Crystal  Space group  Case  Method  Remark  Result  measured
tetrataenite (NiFe)  -  (110) surface, 3.5 Å thick film  DFT (PBEsol)  -  net spin moment 1.79 Bohr magnetons per atom  -
rhombohedral ScBiAl2O6  R3  neutral Al vacancy (site 2 of 2), pure-element reservoirs, 40-atom supercell  r2SCAN meta-GGA  -  E_f 10.38 eV  -
tetragonal CuO (copper monoxide)  P4_2/mmc  (101) surface, 5.1 Å thick film  MACE-MPA-0 (machine-learned potential)  -  surface formation energy 0.41 J m⁻²  -
(110)-oriented tetragonal RhNiAl2 surface  P4/mmm  6.3 Å thick film  DFT (PBE)  -  work function φ 4.74 eV  -
(110)-oriented orthorhombic ordered GaSe0.5S0.5 surface  Pmn2_1  10.4 Å thick film  PBE0@PBE  -  VBM depth below vacuum 6.41 eV  -
(010)-oriented monoclinic PtCu3 surface  C2/m  4.1 Å thick film  r2SCAN+rVV10  -  work function φ 4.74 eV  -
AlBNP  P-6m2  neutral B-on-P antisite, 48-atom cell  r2SCAN+rVV10  -  net magnetic moment of the simulation cell (spin only) 0.053 μB; maximum spin magnetic moment on a single atom 0.006 μB  -
hexagonal NbSSe  P6_3mc  2D sheet, N = 2 layers  DFT (PBE)  doubtful  work function φ 5.61 eV  -
orthorhombic Hf2CN  Pmmn  -  DFT (PBEsol)  -  volume per atom 11.8 A^3/atom  -
CaSi (calcium monosilicide)  -  (001)-oriented film, t ≈ 8 Å, outermost Ca atoms replaced with La  WC  -  electronic density of states near the Fermi level (within about 0.2 eV) 0.453 states/eV per atom  -
BaSe2  C2/c  -  DFT (PBE)  doubtful  orientationally averaged electronic relative permittivity εr,∞ 8.410; zero-frequency electronic refractive index (directional average) 2.900  -
monoclinic SnPtS2Se2  Pm  2D sheet, 1L  DFT (PBE)  doubtful  VBM depth below vacuum 5.37 eV  -
Ga3AlN4  C2/m  (010) surface, 7.5 Å film  DFT-LDA  doubtful: it includes the strain energy of another functional's geometry  surface formation energy 2.57 J m⁻²  -
monoclinic ordered MoSSe0.5Te0.5  Cm  -  PBE+D3(BJ)  -  lattice parameter a 12.68 Å; b 3.270 Å; lattice constant c 5.649 Å; density ρ 6.627 g/cm^3; mean distance to the closest neighbouring atom 2.476 Å; conventional unit cell angle β 98.32 °  -
trigonal InGaAl4N6  P3m1  neutral In-on-Al antisite (site 1 of 4), 36 atoms per supercell  HSE06@PBE  -  theoretical E_gap (HOMO-LUMO) 2.667 eV  -
WMoN  I41md  -  DFT (PBE)  -  electronic density of states near the Fermi level (within about 0.2 eV) 0.657 states/eV per atom  -
(110)-oriented orthorhombic SnSSe surface  Imma  5.3 Å thick film  r2SCAN meta-GGA  -  VBM depth below vacuum 5.94 eV  -
monoclinic BiSb3Se2Te4  Cm  -  PET-MAD-S 1.6+D3(BJ) (machine-learned potential)  -  lowest Γ-point phonon frequency excluding acoustic modes (imaginary reported as negative) 40.98 cm⁻¹  -
hexagonal Pt6TaGeSi  P-6  -  WC  -  electronic density of states near the Fermi level (within about 0.4 eV) 0.364 states/eV per atom  -
trigonal Ag5Cu2Al5  P3m1  Pb atom occupying an Ag lattice site (next to 6 Ag and 6 Al), 6.67% Pb doping  DFT (PBE)  -  lattice parameter a 2.877 Å; lattice constant c 28.31 Å; ⟨dNN⟩ (dopant site, 12-fold coordination) 3.236 Å; ΔV_atom/V_atom 4.255 %  -
Al2TaVO8  I-4  -  DFT (PBEsol)  -  volume per atom 9.4 A^3/atom  -
Co2NiSi6  P-3m1  Fe substituting for Co, 12.5% Fe  DFT (PBE)  -  electronic density of states near the Fermi level (within about 0.4 eV) 0.287 states/eV per atom  -
tetragonal CaBeTiPb2  P4/nmm  -  SevenNet-0 (machine-learned potential)  without LO-TO splitting  maximum zone-center phonon frequency (no LO-TO splitting) 433 cm⁻¹  -
CuPt-ordered InP0.5As0.5  -  Cd atom occupying an In lattice site (next to 1 As and 3 P), on 1 of 14 sublattice sites  DFT (PBEsol)  -  lattice parameter a 4.217 Å; lattice constant c 20.77 Å; ⟨dNN⟩ (dopant site, 4-fold coordination) 2.573 Å; ΔV_atom/V_atom -0.628 %  -
NaInSi2O6  C2/c  -  DFT (PBE)  -  orientationally averaged electronic relative permittivity εr,∞ 3.030; zero-frequency electronic refractive index (directional average) 1.741  refractive index 1.693 (at 589 nm, petrographic microscope)
tetragonal LaRhGe3  I4mm  -  revPBE  -  electronic density of states near the Fermi level (within about 0.2 eV) 0.347 states/eV per atom  -
triclinic ordered CdSe0.875Te0.125  P1  neutral Cd vacancy (site 7 of 8), pure-element reservoirs, 32-atom supercell  DFT (PBE)  -  E_f 3.24 eV  -
In2Al3As4Sb  R3m  -  DFT (PBE)  -  lattice parameter a 4.254 Å; lattice constant c 52.02 Å; density ρ 4.474 g/cm^3; mean distance to the closest neighbouring atom 2.534 Å; minimum nearest-neighbour distance 2.470 Å  -
ZnPtAs2  R3m  (11-20) surface, 4.0 Å film  DFT (PBE)  -  EA 4.48 eV  -
Sc3Al2N5  R-3m  Zn substituting for Al, 1 in 8  DFT (PBEsol)  -  theoretical widest DOS gap near the Fermi level EF 0.552 eV; theoretical E_gap (HOMO-LUMO) 0.000 eV  -
cubic Pd2SbHg  Fm-3m  neutral Sb vacancy, 32 atoms per supercell  DFT-LDA  -  electronic density of states near the Fermi level (within about 0.4 eV) 0.393 states/eV per atom  -
trigonal ordered GaSe0.75S0.25  P3m1  Ge atom occupying a Ga lattice site (site 3 of 4), -2.4% biaxial strain in the (0001) plane, 1/16 doping  DFT-LDA  doubtful: the moment doesn't fit the electron count, so bands are partly filled on this k-mesh  net magnetic moment of the simulation cell (spin only) 0.555 μB; maximum spin magnetic moment on a single atom 0.114 μB  -